DFT results

According to GFN1-xTB (tight binding), GeSi (space group Pmma) ((100) biaxial strain, ε = -1%) (remark: without LO-TO splitting) has a highest optical phonon frequency at Γ of 440 cm^-1. In the lab, Si0.5Ge0.5 (diamond-type random alloy, Fd-3m) shows a highest zone-centre phonon of 490 cm⁻¹ (film, 300 K, Raman scattering).
According to PBE, elpasolite F6FeK2Na (remark: without LO-TO splitting) has a highest optical phonon frequency at Γ of 508 cm^-1.
At the MACE-MPA-0+D3(BJ) (machine-learned potential) level, AlB7P8 (space group Fmm2) (remark: without LO-TO splitting) shows a highest optical phonon frequency at Γ of 889 cm^-1.
At the PET-OMat-S (machine-learned potential) level, BaFe2PbO6 (space group P4/mmm) (remark: without LO-TO splitting) shows a highest optical phonon frequency at Γ of 474 cm^-1.
At the PET-OMat-S (machine-learned potential) level, As3In4P (space group R3m) (remark: without LO-TO splitting) shows a highest optical phonon frequency at Γ of 293 cm^-1.
According to PBEsol, NbO4Ru (space group I-4m2) (remark: without LO-TO splitting) has a highest optical phonon frequency at Γ of 607 cm^-1.
At the MACE-MPA-0 (machine-learned potential) level, Rb2InGaSe4 (space group I-42m) (remark: without LO-TO splitting) shows a highest optical phonon frequency at Γ of 230 cm^-1.
At the SevenNet-l3i5 (machine-learned potential) level, O6Sn2TiZr (space group P4/mmm) (remark: without LO-TO splitting) shows a highest optical phonon frequency at Γ of 793 cm^-1.
According to PBEsol, Cl6Na2Ti (space group Fm-3m) (remark: without LO-TO splitting) has a highest optical phonon frequency at Γ of 340 cm^-1.
According to PET-OMAD-S (machine-learned potential), B2 AgMg (remark: without LO-TO splitting) has a highest optical phonon frequency at Γ of 210 cm^-1.
At the Stillinger-Weber (force field) level, CdHg4S5 (space group R3m) (remark: without LO-TO splitting) shows a highest optical phonon frequency at Γ of 367 cm^-1.
At the PBEsol level, hcp Y (space group P63/mmc) (+1.2% biaxial strain in the (0001) plane) (remark: without LO-TO splitting) shows a highest optical phonon frequency at Γ of 158 cm^-1.
According to PBE, rock salt NV (space group Fm-3m) (remark: without LO-TO splitting) has a highest optical phonon frequency at Γ of 361 cm^-1.
At the PET-OMat-S+D3(BJ) (machine-learned potential) level, InN5Sc4 (space group I4/m) (remark: without LO-TO splitting) shows a highest optical phonon frequency at Γ of 554 cm^-1.
At the MACE-MPA-0 (machine-learned potential) level, otavite (CdCO3) (space group R-3c) (remark: without LO-TO splitting) shows a highest optical phonon frequency at Γ of 1350 cm^-1. In experiments on it, the highest zone-centre phonon is 1393 cm⁻¹ (powder, Raman at ambient conditions).
At the MACE-MPA-0 (machine-learned potential) level, Ag3Ni3Sn2 (space group R3m) (remark: without LO-TO splitting) shows a highest optical phonon frequency at Γ of 177 cm^-1.